Task: estimate the DFT (PBE) result for the neutral beryllium vacancy (VBe) (next to 1 Se and 3 Te) in Be₂Zn₃Se₂Te₃ [#8] (30-atom cell) (remark: doubtful).
Answer: total magnetization of the cell 0.157 μ_B and maximum local spin moment 0.013 μ_B

Task: estimate the DFT (PBE) result for GeSb2SeTe3 [R3m].
Answer: unit cell dimension a 4.256 Å and c-axis lattice parameter 39.10 Å

Q: What does DFT (PBEsol) give for the (112̄0) face of TaSiC₂ [#160] (4.8 Å film)?
A: The γ_surf is 2.13 J m-2.

Task: estimate the DFT (PBEsol) result for Cs₂SnI₆ double perovskite.
Answer: unit cell dimension a 11.56 Å, mass per unit volume 4.932 g/cm3, mean distance to the closest neighbouring atom 3.142 Å and mean interatomic distance between cesium and its 12 nearest neighbouring atoms 4.086 Å
As measured, it has a = 11.653 Å (powder, diffraction).

Q: What does GFN1-xTB (tight binding) give for ordered In₀.₅Al₀.₃₇₅Ga₀.₁₂₅P₀.₇₅As₀.₂₅ [#6]?
A: The cell volume per atom is 24.0 Å^3/atom.

Task: estimate the r2SCAN meta-GGA result for the (11-20) surface of Hf2CoCuGe2 [R3m] (8.2 Å film).
Answer: IP 4.19 eV

Q: What does DFT (PBE) give for a tellurium-for-phosphorus substitution (TeP) in wurtzite BP (1 in 18)?
A: The ΔE_sub is 3.72 eV.

Q: What does r2SCAN meta-GGA give for Nb₅C₂N₃ [#8]?
A: The unit cell dimension a is 7.726 Å, the b-axis length is 2.992 Å and the c-axis lattice parameter is 10.03 Å.

Task: estimate the DFT (PBE) result for the (0001) surface of Pt2Si3 [P63/mmc] (18.2 Å film).
Answer: vacuum work function 4.32 eV

Q: What does DFT (PBE) give for Mn₂GaAl₂Ge [#99]?
A: The N(E) within ~0.4 eV of EF is 0.387 states/eV per atom, the DOS spin polarization near EF is -10.33 % and the maximum local spin moment is 1.987 μ_B.

Q: What does PBE+D3(BJ) give for InGaPSb [P3m1]?
A: The N(E) within ~0.2 eV of EF is 0.156 states/eV per atom and the average Fermi velocity is 3.461 10⁵ m/s.

Task: estimate the PBE0@PBE result for As substituting for O (site 1 of 5) in In2PO5 [P-1] (1 in 20).
Answer: calculated electronic gap between occupied and empty levels 1.479 eV, total magnetization of the cell 0.994 μ_B and maximum local spin moment 0.247 μ_B